the La-Ru-Sn compound LaRuSn3 (space group I4mm) was studied in HSE (remark: doubtful: it includes the strain energy of another functional's geometry), where its formation energy from the elements equals -0.58 eV per atom. the Fe-Pd-Pt compound Fe4PdPt4 (space group I4/mmm) was studied in MACE-MPA-0 (machine-learned potential), where its K0 equals 197 GPa. A (100) slab of sodium chromium oxide (Na3CrO4) (space group I-42m) (5.0 Å thick layer) was studied in r²SCAN, where its IP equals 2.65 eV. A (11-20) slab of cesium sodium mercury fluoride (CsNaHgF6) (space group P312) (11.8 Å thick layer) was studied in HSE, where its computed min. direct gap equals 0.303 eV. CaSb2F12 (space group C2) was studied in HSEsol, where its me* equals 0.81 m₀. uranium diarsenide(100) surface (space group P4/nmm) (7.8 Å thick layer) was studied in GGA-PBEsol, where its specific surface energy equals 1.47 J/m². Within r²SCAN, a (10-10)-oriented slab of Fe-Pt compound FePt2 (~13 Å thick, outermost Fe replaced by Mn) is found to have a net spin moment of 1.46 μ_B/atom. A (001) slab of Zr-Ni-Cu compound Zr2NiCu (space group P21/m) (17.8 Å thick layer) was studied in r²SCAN, where its average distance from each atom to its closest neighbor equals 2.577 Å, its film thickness (nucleus to nucleus) equals 16.60 Å and its shortest interatomic contact equals 2.461 Å. Within rigid-ion Morse (force field), calcium metagermanate perovskite (space group Pnma) is found to have a V/N of 10.5 Å3/atom. As measured, CaGeO3 (Pnma) has a volume of 10.32 Å³/atom (diffraction). Within MACE-MPA-0 (machine-learned potential), ZnCd4Se2Te3 (space group Imm2) is found to have a frequency of the lowest Γ-point optical mode (negative values denote imaginary frequencies) of 29.62 cm-1. A (001) slab of Y-Ru-Ag compound Y6Ru5Ag (space group Immm) (21.5 Å thick layer) was studied in GGA-PBEsol, where its density of electronic states g(E) within roughly 0.2 eV on either side of the Fermi level equals 0.694 states/eV per atom. A (010) slab of mercury zinc sulfide (Hg2ZnS3) (space group Cmc21) (7.0 Å thick layer) was studied in GGA-PBEsol, where its computed min. direct gap equals 1.077 eV. A neutral Al vacancy (site 1 of 6) in ScGaAl6N8 (space group Pm) (32-atom cell) was studied in r²SCAN (remark: doubtful: the cell, or its vacuum, may be too small for this result), where its computed largest Eg near the Fermi energy equals 2.005 eV and its computed E_gap (HOMO-LUMO) equals 0.833 eV. A (10-10) slab of chromium palladium arsenide (CrPdAs) (space group P-62m) (11.2 Å thick layer) was studied in r²SCAN, where its net spin moment equals 1.13 μ_B/atom. Within GGA-PBEsol, Cu3SbTe4(100) surface (space group I-42m) (15.1 Å thick layer) is found to have a specific surface energy of 0.52 J/m². nickel indium bismuth antimonide (Ni4In6BiSb) (space group Amm2) was studied in GGA-PBEsol, where its formation energy from the elements equals -0.13 eV per atom.